Calculations on intermetallic MgTaPdAu (space group P4mm, No. 99) with SCAN+rVV10 yield a ΔHf of -0.5 eV atom⁻¹.
With PET-MAD-S 1.6+D3(BJ) (machine-learned potential), we obtain for Nb2O5 (niobium oxide) (space group C2/m, No. 12) (+4.5% shear strain between [001] and [010]) (remark: doubtful: it relaxed to a cell whose proportions differ from the given one's by over 8%) an energy relative to the unstrained structure of 1.909 meV per atom and a shear stress τ of 0.843 GPa.
With PBEsol, we obtain for AlRu2MoN4 (aluminum ruthenium molybdenum nitride) (space group P3m1, No. 156) an electronic DOS in a window of about ±0.2 eV centered on the Fermi energy of 0.405 states/eV per atom.
Calculations on Zr6FeZn5 (space group Immm) with SevenNet-l3i5 (machine-learned potential) yield a ΔHf of -0.2 eV atom⁻¹.
Calculations on CaAg2SnTe4 (calcium silver tin telluride) (space group I-42m, No. 121) with PBEsol yield a computed Eg of 0.5 eV.
With PBEsol, we obtain for Al3Ga2As4Sb (space group Imm2, No. 44) (remark: without LO-TO splitting) a maximum zone-center phonon frequency (no LO-TO splitting) of 371 cm^-1.
Calculations on Zn2Mg2S3Se (space group C2/m, No. 12) with PBEsol yield a mean bond length between the Zn site and its 6 nearest neighbours of 2.576 angstrom.
With HSE06+D3, we obtain for C7H5NO5 (space group P-1) (+1.6% biaxial strain in the (100) plane) a length of lattice vector b of 8.937 angstrom, a lattice parameter c of 9.444 angstrom, a volumetric mass density of 1.692 g cm⁻³, a mean nearest-neighbour (NN) spacing of 1.151 angstrom, a shortest C nearest-neighbour distance of 1.078 angstrom and a longest C–neighbour distance in the first coordination sphere of 1.464 angstrom. Measurements on C7H5NO5 (P-1) find a = 5.123, b = 8.776, c = 9.268 Å (120 K, X-ray diffraction, on the paper's own axes).
Calculations on Ag3AuHg2O8 (silver gold mercury oxide) (space group P-1, No. 2) with evGW0@r²SCAN yield a computed minimum direct band gap of 1.888 eV.
Calculations on LaInS2 (lanthanum indium sulfide) (space group R-3m, No. 166) (+3% biaxial strain in the (0001) plane) with PBEsol yield an average volume per atom of 28 Å3/atom.
With sX-LDA, we obtain for CO2 (space group P42/mnm) (at 1 GPa) a computed minimum direct band gap of 8.473 eV and a direction-averaged hole mass mh (harmonic mean) of 2.793 m_0.
Calculations on intermetallic Ti4Mo3 (space group R-3m, No. 166) with r2SCAN yield a K0 of 168 GPa.
With r²SCAN+D3(BJ)-ATM, we obtain for C18H10Cl2 (space group P-1, No. 2) (at 2 GPa) a computed Eg of 1.1 eV.
With r2SCAN, we obtain for Mn3Ag4In (space group I4/mmm) (remark: not the ground state) an electronic DOS in a window of about ±0.2 eV centered on the Fermi energy of 0.415 states/eV per atom, a spin polarization near the Fermi level of -35.60 % and a highest spin magnetic moment among all atomic sites of 4.063 Bohr magnetons.
With r2SCAN, we obtain for intermetallic MnFe2Ni5 (space group Cmmm, No. 65) an electronic DOS in a window of about ±0.2 eV centered on the Fermi energy of 0.634 states/eV per atom, a spin polarization near the Fermi level of -59.89 % and a highest spin magnetic moment among all atomic sites of 3.594 Bohr magnetons.
Calculations on intermetallic Mo3Rh4Ir (space group Cmm2, No. 35) with HSE06 yield an electronic DOS in a window of about ±0.2 eV centered on the Fermi energy of 0.676 states/eV per atom.
Calculations on intermetallic TiCoCu (space group P4/nmm, No. 129) with EAM (force field) (remark: doubtful: it relaxed to a cell whose proportions differ from the given one's by over 8%; without LO-TO splitting) yield a maximum zone-center phonon frequency (no LO-TO splitting) of 278 cm^-1.
Calculations on ZnPb3STe3 (space group R3m, No. 160) (on the lattice of Hg3ZnSTe3) with r2SCAN yield an electronic DOS in a window of about ±0.2 eV centered on the Fermi energy of 0.140 states/eV per atom.
With rVV10, we obtain for CB4Cl6O (space group R3m, No. 160) an average volume per atom of 21 Å3/atom. Measurements on it find a volume of 22.69 Å³/atom (292 K, diffraction).
With r2SCAN, we obtain for CdInTlGeTe4 (space group I222, No. 23) a direction-averaged hole mass mh (harmonic mean) of 0.482 m_0.
Calculations on Cr3NiN (chromium nickel nitride) (space group P-4m2, No. 115) with HSE06 yield an electronic DOS in a window of about ±0.4 eV centered on the Fermi energy of 0.706 states/eV per atom.
With PBEsol, we obtain for intermetallic CrPd8 (space group I4/mmm, No. 139) (spins alternating (110) planes) a volumetric mass density of 11.63 g cm⁻³ and a mean nearest-neighbour (NN) spacing of 2.688 angstrom.
With HSE06, we obtain for Mg2AgF5 (magnesium silver fluoride) (space group Cmcm, No. 63) (-1% biaxial strain in the (001) plane) an average volume per atom of 13 Å3/atom.
With MS2, we obtain for intermetallic Sr2AgBi (space group Fm-3m, No. 225) a computed Eg of 0.0 eV.
With PET-OMat-S (machine-learned potential), we obtain for intermetallic ZrTaGa4 (space group P6/mmm, No. 191) (remark: without LO-TO splitting) a maximum zone-center phonon frequency (no LO-TO splitting) of 216 cm^-1.
Calculations on Na2HCl (space group P4/mmm, No. 123) with rVV10 yield a C13 of 10.59 GPa, a C33 of 56.27 GPa, a C44 of 13.21 GPa, a ν (Hill average) of 0.236, a polycrystalline P-wave velocity of 5.263 km s⁻¹ and a S-wave velocity of the polycrystalline material of 3.096 km s⁻¹.
With r2SCAN, we obtain for W2B (tungsten boride) (space group I4/mcm, No. 140) (-1.5% uniaxial strain along [001]) an average transverse strain of 0.492 %.
Calculations on LiTiSe2 (space group R-3m) with HSE06 yield a computed Eg of 0.0 eV.
Calculations on intermetallic FeCo2Pb (space group Fm-3m, No. 225) with HISS yield a computed Eg of 0.0 eV.
With SG4, we obtain for intermetallic LaAg2Cd2 (space group I4/mmm, No. 139) a ΔHf of -0.1 eV atom⁻¹.
With LDA, we obtain for Sr3Bi2Te6 (space group R-3m) (remark: doubtful: it includes the strain energy of another functional's geometry) a ΔHf of -1.1 eV atom⁻¹.
Calculations on Sb3AuO6 (space group P2/m, No. 10) with HSE06 yield a computed Eg of 1.2 eV.